compound, symmetry, system, experimental value, method, remark, highest phonon wavenumber at q = 0 (without LO–TO splitting) [1/cm]
FeMo2, "P-3m1, #164", at 2.5 GPa, -, DFT-r2SCAN, without LO-TO splitting, 253
La2NiAg, R3m, -, -, PET-OMat-S (machine-learned potential), without LO-TO splitting, 139
MoNi2TiZn2, "P-3m1, #164", -, -, DFT-HSE06, without LO-TO splitting, 282
ordered InP0.75Sb0.25, "R3m, #160", on the lattice of In4As3Sb, -, DFT-PBEsol, without LO-TO splitting, 286
BaInMgPt2, "I-4m2, #119", -, -, PET-MAD-S 1.6 (machine-learned potential), without LO-TO splitting, 235
NaLuO2, P63/mmc, at 4 GPa, -, DFT-PBEsol, without LO-TO splitting, 523
InNbPb, "Cmcm, #63", -, -, DFT-PBEsol, without LO-TO splitting, 192
ordered Sn0.125Ge0.875, "I-42m, #121", -, "Sn0.125Ge0.875 (alloy, diamond cubic, biaxially strained, Fd-3m): highest zone-centre phonon = 291.1 cm⁻¹ (film, 300 K, Raman spectroscopy)", DFT-PBEsol, without LO-TO splitting, 275
CuMg4Rh, "I422, #97", +2.25% shear strain between [110] and [001], -, DFT-PBEsol, without LO-TO splitting, 291
CaAuSb, P63mc, -, -, PET-OMAD-S (machine-learned potential), without LO-TO splitting, 213
Mo2C, R-3m, -, -, PET-OMAD-S (machine-learned potential), without LO-TO splitting, 671
ordered In0.5Ga0.5P0.5As0.5, "R3m, #160", "-4.5% biaxial strain in the (0001) plane, other dimensions held", -, DFT-PBEsol, without LO-TO splitting, 389
Cs2O4Rb2Th, "C2/m, #12", -, -, r2SCAN+D4, without LO-TO splitting, 503
Cr3Sb8W, "P422, #89", -3.6% biaxial strain in the (110) plane, -, DFT-r2SCAN, without LO-TO splitting, 238
Sc2NiBi, Amm2, -, -, DFT-HSE06, without LO-TO splitting, 227
ordered GaP0.5As0.5, "P3m1, #156", -, -, HISS, without LO-TO splitting, 399
Hf2SSe5Zr, "Cm, #8", "+2% biaxial strain in the (001) plane, other dimensions held", -, rVV10, without LO-TO splitting, 267
AgAlHg2S4, "I-42m, #121", -, -, PET-MAD-S 1.6 (machine-learned potential), without LO-TO splitting, 424
Fe2Ge2La, "I4/mmm, #139", -, -, HSE12, without LO-TO splitting, 342
ClCs3O4S, "P-43m, #215", -, -, DFT-r2SCAN, without LO-TO splitting, 1051
CoIn2Pd, "Fm-3m, #225", -, -, DFT-r2SCAN, without LO-TO splitting, 162
CsKAgSb, P21/m, -1.2% biaxial strain in the (001) plane, -, DFT-HSE06, without LO-TO splitting, 188
C2CrTi, "R3m, #160", on the lattice of TiMoC2, -, DFT-PBEsol, without LO-TO splitting, 624
ordered HgSe0.75Te0.25, "R3m, #160", -, -, DFT-PBEsol, without LO-TO splitting, 172
BaLa2Ni, "R3m, #160", -, -, DFT-HSE06, without LO-TO splitting, 142
ordered Cd0.8Hg0.2S0.2Te0.8, "R3m, #160", -, -, DFT-PBEsol, without LO-TO splitting, 263
2H-barium nickelate, -, -, -, DFT (LDA), without LO-TO splitting, 675
NSc2SnTi, "P4/mmm, #123", -, -, DFT-PBEsol, without LO-TO splitting, 541
Al2MoRu3, "P4/mmm, #123", -, -, SG4, without LO-TO splitting, 352
Al3GaN2As2, Cmm2, -, -, PET-OMat-S (machine-learned potential), without LO-TO splitting, 514
ordered Mg0.5Hg0.5SnAs1.5P0.5, "P1, #1", -, -, DFT-r2SCAN, without LO-TO splitting, 343
Cs2H6Pt, "Fm-3m, #225", -, -, DFT-PBEsol, without LO-TO splitting, 2104